According to HSE06 hybrid DFT, Th2HfZr3Se6S6 (Pm) has a calculated VBM–CBM gap of 1.02 eV.
According to HSE06 hybrid DFT, MgScHfTiO6 (R3) has a calculated VBM–CBM gap of 2.40 eV.
According to r2SCAN meta-GGA, BeCN2 (Cc) has a calculated VBM–CBM gap of 1.54 eV.
At the GW (G0W0 from HSE06) level, Zr2TiMo4Se14 (P312) (start: HSE06) shows a calculated VBM–CBM gap of 0.71 eV.
At the r2SCAN+rVV10 level, SrC2-II (C2/c) shows a calculated VBM–CBM gap of 2.42 eV.
According to r2SCAN meta-GGA, Cr5B (Cmcm) has a calculated VBM–CBM gap of 0.00 eV.
According to r2SCAN meta-GGA, Ga2Ge7 (P31m) has a calculated VBM–CBM gap of 0.00 eV.
According to HSE06 hybrid DFT, spinel MgSc2Se4 (Fd-3m) has a calculated VBM–CBM gap of 2.03 eV. Experimentally, it has an optical gap of 2.3 eV (a weak edge, below a stronger one near 2.8 eV, at 295 K, from a Tauc plot of absorption, on a powder).
At the r2SCAN meta-GGA level, ThPt3 (Pm-3m) shows a calculated VBM–CBM gap of 0.00 eV.
At the HSE06 hybrid DFT level, Rb2HgO2 (I4/mmm) shows a calculated VBM–CBM gap of 3.52 eV.
At the HSE06 hybrid DFT level, strontium carbonate (P6_2) shows a calculated VBM–CBM gap of 5.50 eV.
At the r2SCAN+rVV10 level, Pr2B4O8ICl (P1) (remark: 4f levels left out) shows a calculated VBM–CBM gap of 4.38 eV.
According to HSE06 hybrid DFT, Sc4C2SBrCl (P6_3mc) has a calculated VBM–CBM gap of 0.97 eV.
According to HSE06 hybrid DFT, K2SiF6 (Fm-3m) has a calculated VBM–CBM gap of 10.16 eV. As measured, it has an optical gap of 9.6 eV (powder, 7.3 K, exciton peak in synchrotron VUV luminescence excitation spectrum).
At the HSE06 hybrid DFT level, Fr6Te2S (P-62m) shows a calculated VBM–CBM gap of 1.88 eV.
According to r2SCAN+U, Cs3Fe3(BO3)4 (P-43m) has a calculated VBM–CBM gap of 2.73 eV.
At the HSE06 hybrid DFT level, yttrium arsenide (F-43m) shows a calculated VBM–CBM gap of 2.28 eV.
According to r2SCAN+rVV10, PdGaS3 (C2/m) has a calculated VBM–CBM gap of 1.04 eV.
According to r2SCAN meta-GGA, LiCaSb (P4/nmm) has a calculated VBM–CBM gap of 1.16 eV.
According to HSE06 hybrid DFT, Al3P3N8 (P-1) (spin polarization neglected) has a calculated VBM–CBM gap of 5.33 eV.
According to HSE06 hybrid DFT, CsNaPbF6 (P312) has a calculated VBM–CBM gap of 5.75 eV.
According to r2SCAN+rVV10, silver sulfide (Cmcm) (spin polarization neglected) has a calculated VBM–CBM gap of 1.07 eV. Experiment gives Ag2S (monoclinic phase I (distorted anti-PbCl2 type), P21/c) a band gap of 0.9 eV (synchrotron IR transmission).
At the r2SCAN+rVV10 level, FePdSnGeS4 (P-1) shows a calculated VBM–CBM gap of 0.00 eV.
At the HSE06 with spin-orbit coupling level, PbGeI3 (P-3m1) shows a calculated VBM–CBM gap of 0.31 eV.